Computed values

| Compound | Symmetry | Case | Method | Computed energy gap [eV] | expt. |
|---|---|---|---|---|---|
| GaSb | - | biaxially strained by +0.75% in the (110) plane | PBE+D3 | 0.00 | unstrained GaSb (sphalerite, F-43m): band gap = 0.7 eV |
| GaAlN2 | P3m1 | on the lattice of InAlN2 | HSE06@PBE | 2.78 | - |
| CdTe | - | under uniaxial strain of -2% in the [111] direction | GW (G₀W₀@PBE) | 1.32 | unstrained CdTe (F-43m): band gap = 1.5 eV (bulk) |
| zinc-blende BP | F-43m, cubic | - | HSE03 | 1.77 | band gap = 2.0 eV (298 K) |
| B2NAs | P-4m2 | +1% biaxial strain in the (001) plane | r²SCAN | 0.18 | - |
| Li2O | Fm-3m, cubic | at 6 GPa | GW (G₀W₀@LDA) | 7.88 | Li2O (Fm-3m) at ambient pressure: band gap = 8.0 eV |
| TiMoN | P3m1 | on the lattice of TiMoC | r²SCAN | 0.00 | - |
| Al2RuTi | F-43m, cubic | - | PBEsol | 0.49 | - |